Simulation summary

- TaNbGe in #156: PBEsol average volume per atom 18.0 A^3/atom
- BaCrSb2 in I4/mmm, +0.8% uniaxial strain along [001]: PET-OMat-S (machine-learned potential) average volume per atom 31.3 A^3/atom
- ordered Hg<sub>0.6</sub>Zn<sub>0.2</sub>Cd<sub>0.2</sub>Se<sub>0.2</sub>Te<sub>0.8</sub> in #8, +1.6% equibiaxial strain in (010): PBE average volume per atom 34.5 A^3/atom
- Sr<sub>3</sub>Mn<sub>2</sub>P<sub>2</sub>As<sub>2</sub> in #15: PBE average volume per atom 25.3 A^3/atom
- Fe<sub>3</sub>Co<sub>10</sub>Pt in #156: PBEsol average volume per atom 11.0 A^3/atom
- A7 elemental antimony, under uniaxial strain of +0.75% in the [0001] direction: PET-OMat-S (machine-learned potential) average volume per atom 32.1 A^3/atom; vs experiment: unstrained Sb (R-3m): volume 30.14 Å³/atom (diffraction)
- SnSiTe in P4/nmm, +2.4% biaxial strain in the (001) plane: rev-vdW-DF2 average volume per atom 27.2 A^3/atom
- ordered Hf<sub>0.75</sub>Zr<sub>0.25</sub>O<sub>2</sub> in #111, +1% equibiaxial strain in (001): PET-MAD-S 1.6 (machine-learned potential) average volume per atom 11.3 A^3/atom
- cubic lead hafnium oxide: PET-OMat-S (machine-learned potential) average volume per atom 14.3 A^3/atom; vs experiment: PbHfO3 (Pbam): volume 14.10 Å³/atom (100 K, diffraction)
- monoclinic indium(II) selenide: LDA average volume per atom 24.7 A^3/atom
- MgZn5O6 in P31m: PET-OMAD-S (machine-learned potential) average volume per atom 11.8 A^3/atom
- NbMo<sub>3</sub>N<sub>4</sub> in #187, P-6m2 atomic arrangement with 12% mixed pairs: PBE average volume per atom 10.3 A^3/atom
- Cd<sub>6</sub>ZnS<sub>7</sub> in #119: Stillinger-Weber (force field) average volume per atom 24.0 A^3/atom
- Sr<sub>2</sub>SnTiO<sub>6</sub> in #25: r2SCAN average volume per atom 12.7 A^3/atom
- La2AuAgSb4 in P-4m2: PBEsol average volume per atom 25.4 A^3/atom
- CsKMoF<sub>6</sub> in #216, under uniaxial strain of +0.8% in the [111] direction: PET-OMat-S (machine-learned potential) average volume per atom 20.6 A^3/atom
- La2FeO4 in Fmmm: r2SCAN (remark: not the ground state) average volume per atom 13.8 A^3/atom
- AlCu in #166, under uniaxial strain of +1% in the [0001] direction: EAM (force field) average volume per atom 13.1 A^3/atom; vs experiment: unstrained AlCu (C2/m): volume 14.03 Å³/atom (diffraction)
- ordered Mg<sub>0.5</sub>Cd<sub>0.25</sub>Zn<sub>0.25</sub>Se in #8: PBEsol+D3(BJ) average volume per atom 25.3 A^3/atom
- PtNiGeSi in P4mm, +3% biaxial strain in the (010) plane: PBE average volume per atom 14.4 A^3/atom
- LiCo<sub>2</sub>O<sub>4</sub> in #10, under uniaxial strain of +1.5% in the [010] direction: SevenNet-0 (machine-learned potential) average volume per atom 9.6 A^3/atom
- B2 RuGa: rev-vdW-DF2 average volume per atom 13.9 A^3/atom; vs experiment: volume 13.64 Å³/atom (diffraction)
- iron tetraboride in #58, +1.5% equibiaxial strain in (010): PET-OMAD-S (machine-learned potential) average volume per atom 7.2 A^3/atom; vs experiment: unstrained FeB4 (Pnnm): volume 7.28 Å³/atom (diffraction)
- ordered Pd<sub>2</sub>Ge<sub>0.5</sub>Si<sub>0.5</sub> in #59, P = 4 GPa: r2SCAN average volume per atom 14.2 A^3/atom